formula, symmetry, system, expt., method, remark, mean atomic volume [A^3/atom]
lanthanum zinc nickel oxide La4ZnNi3O10, "P-1, No. 2", -, -, GGA-PBEsol, doubtful, 12
ordered BaCl1.5Br0.5, "P-3m1, No. 164", -, -, r²SCAN, -, 30
cinnabar (mercury sulfide), -, under 1 GPa, HgS (P3221) at ambient pressure: volume = 23.55 Å³/atom (diffraction), HSE06+D3, -, 24
L12-ordered CoPt3, -, -, volume = 14.06 Å³/atom (diffraction), EAM (force field), -, 14
calcium bromide, "Pnma, No. 62", -, CaBr2 (Pnnm): volume = 32.74 Å³/atom (diffraction), r²SCAN, -, 34
Co4Pt5In, P4/mmm, -, -, GGA-PBEsol, -, 14
MgAlInHfO6, "R3, No. 146", -, -, MACE-MPA-0 (machine-learned potential), -, 11
D03 triiron aluminide, -, "biaxial ε∥ = +2%, (111) plane", -, PET-OMat-S (machine-learned potential), -, 12
tin zirconium oxide Sn2ZrO4, "P42/mbc, No. 135", -, -, GGA-PBEsol, -, 17
PbGeSi4N8, Pm, -, -, GGA-PBEsol, -, 12
Nb-Ni compound NbNi3, "P63/mmc, No. 194", -, NbNi3 (Pmmn): volume = 12.44 Å³/atom (diffraction), GGA-PBEsol, -, 12
PdNi2B, Cmcm, -, -, PET-OMat-S (machine-learned potential), -, 11